Calculated properties

According to DFT-HSE06, a 2D slab of InNb2S4Se4Tl (remark: doubtful: the step to a band edge, which was taken from another method's bands, may not hold here) has a calculated E_gap of 0.00 eV.
According to DFT-r2SCAN, Si4TaW2Zr [No. 6] has a calculated E_gap of 0.00 eV.
At the GLLB-SC level, O5TaV [No. 107] (at p = 8 GPa) shows a calculated E_gap of 1.50 eV.
At the DFT-r2SCAN level, ordered MnSe0.5Te0.5 [No. 10] (-3% uniaxial deformation along [001]) shows a calculated E_gap of 0.89 eV. Experimentally, MnSe0.5Te0.5 (alloy, P63mc) has a band gap of 2.7 eV (film, UV-visible optical transmission).
According to DFT-PBE, FeTe2Zr6 [No. 189] (+3% uniaxial deformation along [1-100]) has a calculated E_gap of 0.00 eV.
At the optB86b-vdW level, ordered Hf0.25Ti0.75O2 [No. 12] (-0.75% uniaxial deformation along [001]) shows a calculated E_gap of 1.89 eV.
At the DFT-PBE level, LaO6Sc2Y [No. 146] shows a calculated E_gap of 4.18 eV.
At the mBJ level, Pb2ZrTiO6 [I4mm] (-1% biaxial strain in the (100) plane) shows a calculated E_gap of 2.93 eV.